First-principles data

[r²SCAN] tetragonal FeIr6Cu [P4/mmm, tetragonal] (remark: doubtful): lowest optical-branch frequency at the BZ center (negative for an imaginary mode) = 82.80 1/cm
[r²SCAN+D3(BJ)] rhombohedral As2Te3: volume = 28.0 Å^3/atom; vs observed: As2Te3 (C2/m): volume = 28.47 Å³/atom (diffraction)
[SCAN0] tetragonal RbAgHgSe2 [I-4m2, tetragonal]: calculated minimum direct band gap = 1.642 eV
[GGA-PBEsol] rhombohedral Mn3Pt2Fe3 [R-3m, rhombohedral], external pressure of 1.5 GPa (remark: not the ground state): unit cell dimension a = 4.123 angstrom, lattice parameter c = 20.43 angstrom, D_calc = 11.97 g/cm3, average nearest-neighbor distance ⟨d_NN⟩ = 2.523 angstrom, minimum distance from Fe to its nearest neighbors = 2.523 angstrom, maximum distance from Fe to its first-shell neighbors = 2.578 angstrom
[r²SCAN+D3(BJ)] monoclinic SnZrSe2Te2 [Cm, monoclinic], -2.4% (100) biaxial strain: maximum distance from Zr to its first-shell neighbors = 2.960 angstrom, strain perpendicular to the (100) plane = 1.586 %
[HSE] L12 PdCu3: bulk modulus = 140 GPa
[GGA-PBEsol] tetragonal K4WO5 [I4, tetragonal]: volume = 17.5 Å^3/atom
[r²SCAN+D3(BJ)] monoclinic C6H9AlF3NO [P21/c, monoclinic]: Voigt–Reuss–Hill shear modulus = 6.68 GPa, aggregate Young's modulus Y (VRH) = 17.15 GPa, isotropic Poisson ratio (VRH) = 0.284
[HSE] BaZn2O3 [Immm]: calculated bandgap energy = 3.18 eV
[GGA-PBEsol] tetragonal TiAgGe2 [P4/nmm, tetragonal]: heat of formation = -0.30 eV/atom
[PBE+U] orthorhombic Li2Mn2SnO6 [Cmce, orthorhombic]: volume = 11.7 Å^3/atom
[rev-vdW-DF2] rhombohedral Hg4SnS4Te [R3m, rhombohedral], at the lattice parameters of Pb4SnS4Te: calculated bandgap energy = 0.00 eV
[r²SCAN+D3(BJ)] monoclinic Ta5S8 [C2/m, monoclinic], external pressure of 1.5 GPa: volume = 17.5 Å^3/atom
[HSE] monoclinic PtSi2O4 [P21/c, monoclinic], uniaxial strain ∥ [100]: -2%: calculated bandgap energy = 2.06 eV
[r²SCAN] Mg2P2O7 [P21/c]: effective mass of electrons = 0.46 m₀
[AM05] trigonal InNi8CuSn2 [P3m1, trigonal]: density of states within about 0.4 eV of the Fermi energy = 0.880 states/eV per atom